K4Co8Sn in No. 12 by DFT-PBE => volume per atom 21.6 Å³ per atom
Ti2NbN3 in No. 71, (100)-plane biaxial strain: +2% by PET-MAD-S 1.6 (machine-learned potential) => energy relative to the unstrained structure 11.86 meV per atom, avg. in-plane stress (+ = tension) 9.186 GPa
ordered W0.5Mo0.5S2 in No. 6, (001)-plane biaxial strain: +1.5% by rev-vdW-DF2 => average electron effective mass 0.57 m_0
WAl3 in No. 139 by DFT (LDA) => mean density of states in a window of roughly ±0.2 eV centred on EF 0.672 states/eV per atom
VO2(R), (001)-plane biaxial strain: +2% by DFT-PBEsol => out-of-plane strain normal to (001) -1.422 %
CsCl-type TiRu by AM05 => B0 237 GPa
MnRhNiSn in No. 216 by DFT (LDA) => total magnetic moment per atom 1.03 μ_B/atom [experiment: MnRhNiSn (L2_1 Heusler, Fm-3m): saturation moment per atom = 1.01 μB]
Tl2SbBi in No. 123 by r²SCAN+D3(BJ) => mean density of states in a window of roughly ±0.2 eV centred on EF 0.405 states/eV per atom
Hg3STe2 in No. 119 by DFT-PBE => B0 38 GPa
ordered Mg0.5Zn0.5O in No. 166 by DFT (LDA) => static relative permittivity 15.0
Pb3SnSe2Te2 in No. 47 by DFT-PBEsol => theoretical bandgap 0.00 eV
Ba2TiPbO6 in No. 99 by DFT-PBEsol => average electron effective mass 0.44 m_0
ordered TlGaS1.5Se0.5 in No. 6 by PET-MAD-S 1.6 (machine-learned potential) => volume per atom 24.2 Å³ per atom
CuS in P42/mmc, at 20 GPa by PBE+D3(BJ) (remark: doubtful) => mean density of states in a window of roughly ±0.2 eV centred on EF 0.360 states/eV per atom
2H-SiC in No. 186, (0001)-plane biaxial strain: -1.5% by DFT-PBE (remark: without LO-TO splitting) => top zone-centre optical mode 830 1/cm [experiment: unstrained SiC (3C (zinc blende), F-43m): highest zone-centre phonon = 797.5 cm⁻¹ (292 K, FTIR reflectance)]
ordered Zn0.5Cd0.5Te in No. 160, (0001)-plane biaxial strain: +2.25% by PBE+D3(BJ) => theoretical Eg (direct) 0.724 eV